r²SCAN run on trigonal Bi2 Ca1 Mg2 in No. 164 finished: incompressibility = 39 GPa [experiment: bulk modulus 37 GPa (synchrotron XRD in a diamond anvil cell)]
HSE run on SrGe2Br6 in Pa-3 finished: computed smallest direct gap = 4.60 eV, mass density = 3.01 g/cm^3, E_compound − E_competing phases = 51 meV atom⁻¹
strained cells' stresses (r2SCAN+rVV10) run on rhombohedral Hg1 S1 Se1 Zn1 in No. 160 finished: longitudinal elastic constant supplied to AMSET = 91 GPa
r²SCAN run on orthorhombic Ag1 Cu7 in No. 47 finished: net magnetization = 0.00 Bohr magnetons per atom
Boltzmann equation in PET-MAD, on a structure that the potential relaxed and DFT didn't run on trigonal Ag4 Ni1 O6 Pb1 in No. 143, temperature: 300 finished: off-diagonal share of the lattice thermal conductivity at room temperature in an MLIP-based BTE calculation = 16.97 %, 4ph share of the total scattering rate of heat-carrying phonons at room temperature (phonon BTE with an ML potential) = 10.5 %, cutoff MFP giving half of the total lattice thermal conductivity at room temperature by the BTE with a machine-learned force field = 5.2 nm, κ_lat (a axis, 300 K, MLIP-BTE) = 1.19 W/(m·K), lattice thermal conductivity κb at room temperature from BTE calculations with an ML potential = 1.19 W/(m·K), κL along c at room temperature (MLIP-BTE) = 2.08 W/(m·K)
r²SCAN run on SmMnGa in Pnma finished: incompressibility = 69 GPa
r²SCAN run on tetragonal Nb5 S4 in No. 87 finished: phonon-limited resistivity at room temperature along the most conductive direction (r2SCAN, with any spin-orbit correction) = 76.15 μΩ cm
GGA-PBEsol run on trigonal Co2 Fe3 Sn1 in No. 164 finished: lowest principal resistivity ρ_min at room temperature (phonon scattering only) = 7.33 μΩ cm, mean spin polarisation of the phonon-limited current = 90 %, abs(mean current spin polarization), e–ph scattering only = 90 %, maximum spin polarization of the phonon-limited current over all directions = 94 %
r²SCAN run on cubic Co1 Sb1 Ta6 in No. 200 finished: volume per atom = 17.4 Å³ per atom
Boltzmann equation in r2SCAN run on SnGeO4 in Cmmm finished: coherence fraction κC/(κP + κC) at room temperature from r2SCAN BTE calculations = 1.00 %, r2SCAN Boltzmann-transport lattice thermal conductivity anisotropy (highest/lowest direction) at room temperature = 1.49, r2SCAN BTE phonon thermal conductivity κph in the direction of poorest heat conduction at room temperature = 25.78 W/(m·K), mean ratio of phonon line width to phonon frequency at room temperature (DFT-BTE, r2SCAN) = 1.10 %, mean phonon thermal conductivity at room temperature calculated with the r2SCAN functional = 33.2 W/(m·K)
r2SCAN+rVV10 run on cubic F3 N1 O1 in No. 205, (210)-oriented surface finished: surface energy σ = 0.09 J/m²
r2SCAN+rVV10 run on orthorhombic In11 N12 Y1 in No. 36 finished: volume per atom = 15.7 Å³ per atom
r²SCAN run on cubic Hf2 Ir1 Rh1 in No. 225 finished: mass density = 15.71 g/cm^3, E_compound − E_competing phases = 84 meV atom⁻¹, atomization energy per atom = 7.31 eV/atom, electronic density of states at the Fermi level N(EF) = 0.79 per eV per atom
r²SCAN run on cubic antiperovskite Rb3AuO finished: E_f = -0.74 eV/atom
HSEsol run on rhombohedral Au1 Lu1 Mg1 S3 in No. 160 (remark: without LO-TO splitting) finished: top zone-centre optical mode = 412 cm^-1
r²SCAN run on triclinic Al5 Cs1 Mg6 Te14 in No. 1 finished: mass density = 4.08 g/cm^3, E_compound − E_competing phases = -6 meV atom⁻¹